First-principles data

Calculations on neutral magnesium on the gold site (MgAu) in KMgAuSe2 (space group P2/c) (30-atom cell) with optPBE-vdW yield a theoretical widest band gap in the vicinity of the Fermi level of 1.276 eV and a theoretical E_gap (HOMO-LUMO) of 0.000 eV.

Calculations on Cs2KCrBr6 (space group Fm-3m) with DFT-HSE06 yield a theoretical widest band gap in the vicinity of the Fermi level of 3.123 eV, a theoretical E_gap (HOMO-LUMO) of 3.123 eV and a highest spin moment of any atom of 2.977 μB.

With M05, we obtain for ZnInAlTe4 (space group I-4) a theoretical widest band gap in the vicinity of the Fermi level of 2.731 eV and a theoretical E_gap (HOMO-LUMO) of 2.731 eV.

Calculations on an aluminum-for-manganese substitution (AlMn) in RbMnI3 (space group P6_3/mmc) (1 in 6) with DFT-HSE06 yield a theoretical widest band gap in the vicinity of the Fermi level of 1.885 eV, a theoretical E_gap (HOMO-LUMO) of 0.910 eV, a net magnetic moment of the simulation cell (spin only) of 4 μB and a highest spin moment of any atom of 4.530 μB.

Calculations on K2YSbS4 (space group P2/m) with DFT-HSE06 yield a theoretical widest band gap in the vicinity of the Fermi level of 2.211 eV and a theoretical E_gap (HOMO-LUMO) of 2.211 eV.

Calculations on a neutral missing strontium atom (VSr) in SrHOI (space group C2/m) (32-atom cell) with HSE03 (remark: doubtful: the moment doesn't fit the electron count, so bands are partly filled on this k-mesh) yield a theoretical widest band gap in the vicinity of the Fermi level of 4.191 eV, a theoretical E_gap (HOMO-LUMO) of 0.000 eV, a net magnetic moment of the simulation cell (spin only) of 1 μB and a highest spin moment of any atom of 0.564 μB.

With DD-RSH-CAM, we obtain for a neutral missing magnesium atom (VMg) in NiAs-type magnesium selenide (36-atom cell) a theoretical widest band gap in the vicinity of the Fermi level of 2.749 eV and a highest spin moment of any atom of 0.164 μB. Experiment gives undoped MgSe (zinc blende, F-43m) a band gap of 4.05 eV (300 K).

With N12, we obtain for SrMg2H6 (space group P4/mmm) a theoretical widest band gap in the vicinity of the Fermi level of 2.764 eV and a theoretical E_gap (HOMO-LUMO) of 2.764 eV.

Calculations on a cadmium-for-mercury substitution (CdHg) in cinnabar (mercury(II) sulfide) (16.7% Cd) with DFT-r2SCAN yield a theoretical widest band gap in the vicinity of the Fermi level of 1.710 eV and a theoretical E_gap (HOMO-LUMO) of 1.710 eV. When undoped HgS (P3121) is measured, the band gap is 2.1 eV (red form).

Calculations on a neutral missing tellurium atom (VTe) (site 1 of 2) in Mg3Cd3S4Te2 (space group Pm) (48-atom cell) with r2SCAN+D4+SOC yield a theoretical widest band gap in the vicinity of the Fermi level of 1.565 eV and a theoretical E_gap (HOMO-LUMO) of 1.565 eV.

With DFT-HSE06, we obtain for a neutral missing oxygen atom (VO) (site 1 of 4) in beta-mercury tetraborate (48-atom cell) (remark: doubtful: the moment doesn't fit the electron count, so bands are partly filled on this k-mesh) a theoretical widest band gap in the vicinity of the Fermi level of 2.697 eV, a theoretical E_gap (HOMO-LUMO) of 0.000 eV, a net magnetic moment of the simulation cell (spin only) of 1 μB and a highest spin moment of any atom of 0.430 μB.

Calculations on B-divanadium pentoxide with DFT-HSE06 yield a theoretical widest band gap in the vicinity of the Fermi level of 2.559 eV and a theoretical E_gap (HOMO-LUMO) of 2.559 eV. Measurements on V2O5 (orthorhombic Pmmn) find an optical gap of 2.11 eV (powder, 300 K, UV-vis diffuse reflectance).

Calculations on a neutral missing oxygen atom (VO) in POF (space group P2_1) (36-atom cell) with DD-r2SCANH yield a theoretical widest band gap in the vicinity of the Fermi level of 6.247 eV and a theoretical E_gap (HOMO-LUMO) of 6.247 eV.

With rev-vdW-DF2, we obtain for neutral interstitial hydrogen (H_i) in ordered PbS0.625Se0.375 (space group P-1) (32-atom cell) a theoretical widest band gap in the vicinity of the Fermi level of 0.222 eV and a theoretical E_gap (HOMO-LUMO) of 0.000 eV.

With optB86b-vdW, we obtain for Mg12W6O29N (space group Cm) a theoretical widest band gap in the vicinity of the Fermi level of 1.227 eV and a theoretical E_gap (HOMO-LUMO) of 1.227 eV.

With DFT-r2SCAN, we obtain for a potassium-for-strontium substitution (KSr) in SrLu2O4 (strontium lutetium oxide) (space group Fddd) (1 in 4) a theoretical widest band gap in the vicinity of the Fermi level of 3.670 eV and a theoretical E_gap (HOMO-LUMO) of 0.000 eV.